{"formula": "ZrTi₃O₈", "sg": "No. 3", "xc": "SCAN", "theoretical bandgap [eV]": 3.20}
{"formula": "GaAlAsSb", "sg": "No. 156", "xc": "LDA", "E_form [eV/atom]": -0.20}
{"formula": "Ta₂VSi₆", "sg": "No. 21", "case": "+3% biaxial strain in the (001) plane", "xc": "PBE", "a-axis length [Å]": 4.858, "unit-cell parameter b [Å]": 8.524, "c lattice constant [Å]": 6.466, "volumetric mass density [g/cm³]": 7.210, "mean NN distance [Å]": 2.543, "shortest center-to-vertex distance in the Si coordination polyhedron [Å]": 2.521}
{"formula": "NbWCN", "sg": "Pmm2", "xc": "LDA", "density of states within about 0.4 eV of the Fermi energy [states/eV per atom]": 0.132, "E − E(Cm ordering) [meV/atom]": -4.924}
{"formula": "Y₃CCl₅", "sg": "No. 189", "xc": "HSE06@PBE", "theoretical Eg (direct) [eV]": 1.958}
{"formula": "Sr₂ZrRuO₆", "sg": "No. 12", "case": "-0.8% uniaxial strain along [001]", "xc": "PBE", "volume per atom [Å^3/atom]": 13.3}
{"formula": "wurtzite boron nitride", "lab value": "BN (hexagonal, P63/mmc): highest zone-centre phonon 1370 cm⁻¹ (Lorentz oscillator parameters from literature infrared data)", "xc": "PET-OMat-S+D3(BJ) (machine-learned potential)", "remark": "without LO-TO splitting", "maximum zone-center phonon frequency (no LO-TO splitting) [1/cm]": 1128}
{"formula": "W₃MoS₁₂", "sg": "No. 75", "xc": "r²SCAN", "volume per atom [Å^3/atom]": 25.2}